First-principles data

| crystal | symmetry | method | bulk modulus [GPa] | lab value |
|---|---|---|---|---|
| CsCdAsO4 | P21/m | DFT-r2SCAN | 35 | - |
| Mg$_2$SeS | R$\bar{3}$m | r2SCAN+rVV10 | 74 | - |
| C40 VSi$_2$ | - | r2SCAN+rVV10 | 191 | bulk modulus 167.2 GPa (single crystal, Hill average of measured single-crystal elastic constants) |
| TiCo$_4$Ga$_3$ | I4/mmm | DFT-r2SCAN | 178 | - |
| Ca$_6$SiO$_8$ | Fm$\bar{3}$m | DFT-r2SCAN | 121 | - |
| AgSnTe$_2$ | P4/mmm | r2SCAN+rVV10 | 57 | - |
| Ca2ZnSi | Amm2 | DFT-r2SCAN | 45 | - |
| cubic Sr$_2$Si | Fm$\bar{3}$m | DFT-r2SCAN | 31 | - |
| Cu2Mg(PO4)2 | P21/c | r2SCAN+U | 81 | - |
| CsAuTe | Pmma | r2SCAN+rVV10 | 17 | - |
| Co$_2$Ru | Fd$\bar{3}$m | DFT-r2SCAN | 243 | - |
| Zn5OSe4 | I-4m2 | DFT-r2SCAN | 76 | - |
| SrFe$_4$Sb$_{12}$ | Im$\bar{3}$ | DFT-r2SCAN | 63 | bulk modulus 91 GPa (filled skutterudite, 300 K, high-pressure synchrotron powder XRD) |
| Tb2Fe3Si5 | P4/mnc | DFT-r2SCAN | 140 | - |
| La2ReO5 | I4/m | r2SCAN+rVV10 | 149 | - |
| NbRu$_5$ | Cmmm | DFT-r2SCAN | 294 | - |
| rock-salt HfC | Fm-3m | r2SCAN+rVV10 | 250 | bulk modulus 243 GPa (rock salt, single crystal, from measured single-crystal elastic constants) |
| Er$_3$AsS$_2$ | Immm | DFT-r2SCAN | 99 | - |
| Ti$_6$VO$_{12}$ | P1 | r2SCAN+U | 205 | - |
| NiAs$_2$O$_4$ | P4$_2$/mbc | DFT-r2SCAN | 74 | - |
| HgZn3Te4 | Pmn21 | DFT-r2SCAN | 47 | - |
| Hf$_5$TiC$_5$ | C2/m | DFT-r2SCAN | 217 | - |
| Li5InS4 | P21/m | r2SCAN+rVV10 | 38 | - |
| Cs$_2$AuHg | Amm2 | DFT-r2SCAN | 11 | - |
| TiV$_2$O$_4$ | Cmmm | r2SCAN+rVV10 | 137 | - |
| CaCo$_3$V$_4$O$_{12}$ | Im$\bar{3}$ | DFT-r2SCAN | 221 | - |
| Sr$_3$Pt$_3$Si | C2/m | DFT-r2SCAN | 54 | - |
| Nd2Co3Al9 | Cmcm | DFT-r2SCAN | 114 | - |
| 1T-LiTiS2 | P-3m1 | r2SCAN+rVV10 | 61 | - |
| Rb$_2$PdF$_6$ | Fm$\bar{3}$m | r2SCAN+rVV10 | 24 | - |
| Cd3TeS2 | Fdd2 | r2SCAN+rVV10 | 55 | - |
| Ga4SnO7 | Pmn21 | DFT-r2SCAN | 43 | - |